DFT results

Task: estimate the DFT (PBEsol) result for tetragonal Cs2ScAgCl6 (I4/mmm).
Answer: calculated bandgap 3.2 eV

Task: estimate the r2SCANh result for Pb2HfTiO6 (Pmm2) (+0.8% biaxial strain in the (001) plane) (remark: doubtful: the step to a band edge, which was taken from another method's bands, may not hold here).
Answer: calculated bandgap 3.5 eV

Q: What does HSE06@PBE give for orthorhombic KLaZr2O6 (Amm2)?
A: The calculated bandgap is 5.1 eV.

Task: estimate the HSE06@PBE result for monoclinic GaAlO3 (Cm) (ε_biax = +2% in the (001) plane).
Answer: calculated bandgap 4.8 eV
In experiments on GaAlO3 (alloy, R-3c), the band gap is 6.45 eV (film, XPS energy-loss onset).

Q: What does DFT (PBEsol) give for Zr2N2O (P1)?
A: The calculated bandgap is 1.8 eV.

Q: What does GW (G0W0@PBE) give for rhombohedral NaCu3O2 (R-3m) (P = 10 GPa)?
A: The calculated bandgap is 2.6 eV.

Task: estimate the GFN1-xTB (tight binding) result for 27R-SiC (-1% [1-100] uniaxial strain).
Answer: calculated bandgap 2.3 eV
In the lab, unstrained SiC (4H, P63mc) shows a band gap of 3.3 eV.

Q: What does DFT (PBEsol) give for tetragonal Sr2TiRuO6 (P4/mmm) (+3% [100] uniaxial strain)?
A: The calculated bandgap is 0.0 eV.

Q: What does optB88-vdW give for ZnHgSTe (P3m1)?
A: The calculated bandgap is 0.0 eV.

Task: estimate the DFT (PBEsol) result for hexagonal ZnSe (+1.6% strain along [0001], no Poisson relaxation).
Answer: calculated bandgap 1.0 eV
Experimentally, unstrained ZnSe (wurtzite, P63mc) has a band gap of 2.8 eV.

Q: What does GW (G0W0@PBE) give for orthorhombic CaCl2 (Pnnm) (remark: doubtful: the cell may not be fully relaxed)?
A: The calculated bandgap is 8.6 eV.
Experiment gives it a band gap of 10.5 eV (single crystal, XPS and quantum yield).

Q: What does HSE06 hybrid DFT give for a sheet of ordered W0.5Mo0.5O3?
A: The calculated bandgap is 2.3 eV.

Q: What does DFT (PBEsol) give for trigonal Hg6S2Se3Te (P3m1)?
A: The calculated bandgap is 0.0 eV.

Q: What does r2SCAN meta-GGA give for orthorhombic Ti2N2O (Cmc21)?
A: The calculated bandgap is 2.4 eV.

Q: What does r2SCAN0 give for W4Se5Te3 (Cm)?
A: The calculated bandgap is 1.9 eV.

Task: estimate the HSE06 hybrid DFT result for hexagonal diamond Si (P63/mmc).
Answer: calculated bandgap 1.1 eV
Experiment gives it a band gap of 1.2 eV (4-layer polytype, optical transmission).

Q: What does RPBE give for diamond-cubic Sn (P = 1.5 GPa)?
A: The calculated bandgap is 0.0 eV.
As measured, Sn (α (gray tin), Fd-3m) at ambient pressure has a band gap of 0.0 eV (zero-gap).

Task: estimate the PBE+D3(BJ) result for tetragonal CuInGeSe4 (I-4) (ε_biax = -2% in the (001) plane).
Answer: calculated bandgap 0.4 eV
Measurements on unstrained CuInGeSe4 (tetragonal) find a band gap of 1.26 eV.

Q: What does HSE03 give for hexagonal Sc2GaN3 (P-6m2) (P3m1 configuration, 33% heteroatomic pairs)?
A: The calculated bandgap is 1.8 eV.

Q: What does HSE06@PBE give for monoclinic ordered Zn0.5Cd0.5In2Se4 (C2) (+1% [001] uniaxial strain)?
A: The calculated bandgap is 1.8 eV.

Q: What does vdW-DF give for orthorhombic AgCuHgI4 (P222) (ε_biax = -1% in the (001) plane)?
A: The calculated bandgap is 0.8 eV.

Task: estimate the DFT (PBEsol) result for cubic Cs2KInI6 (Fm-3m) (ε_biax = -2.4% in the (001) plane).
Answer: calculated bandgap 1.3 eV

Task: estimate the HSE06@PBE result for tetragonal ordered BaHf0.5Zr0.5O3 (P4/mmm) (+1.5% [100] uniaxial strain).
Answer: calculated bandgap 5.0 eV

Q: What does HSE06@PBE give for rhombohedral RbBe2BO3F2 (R32)?
A: The calculated bandgap is 7.9 eV.
As measured, RbBe2BO3F2 (R32) has an optical gap of 7.75 eV (UV absorption edge).

Q: What does optB88-vdW give for tetragonal ordered Ba0.5Ca0.5HfO3 (P4/mmm) (P = 3 GPa)?
A: The calculated bandgap is 3.6 eV.

Q: What does PW91 give for hexagonal TiSeTe (P-6m2)?
A: The calculated bandgap is 0.0 eV.

Q: What does HSE06@PBE give for a sheet of MoO3 (+0.5% biaxial strain in its plane)?
A: The calculated bandgap is 3.3 eV.

Q: What does WC give for triclinic ordered Ga0.5Al0.5As (P1) (ordered variant in P1)?
A: The calculated bandgap is 1.0 eV.

Task: estimate the DFT-LDA result for Ni3Cd3S4 (Pm).
Answer: calculated bandgap 0.0 eV

Q: What does DFT-LDA give for rhodochrosite (MnCO3) (R-3c) (remark: not the ground state)?
A: The calculated bandgap is 1.9 eV.

Q: What does DFT (PBEsol) give for cubic ordered Ba0.5Sr0.5HfO3 (Fm-3m) (ε_biax = +1.5% in the (001) plane)?
A: The calculated bandgap is 3.6 eV.

Task: estimate the HSE06 hybrid DFT result for Na2TaNbO6 (R3).
Answer: calculated bandgap 4.1 eV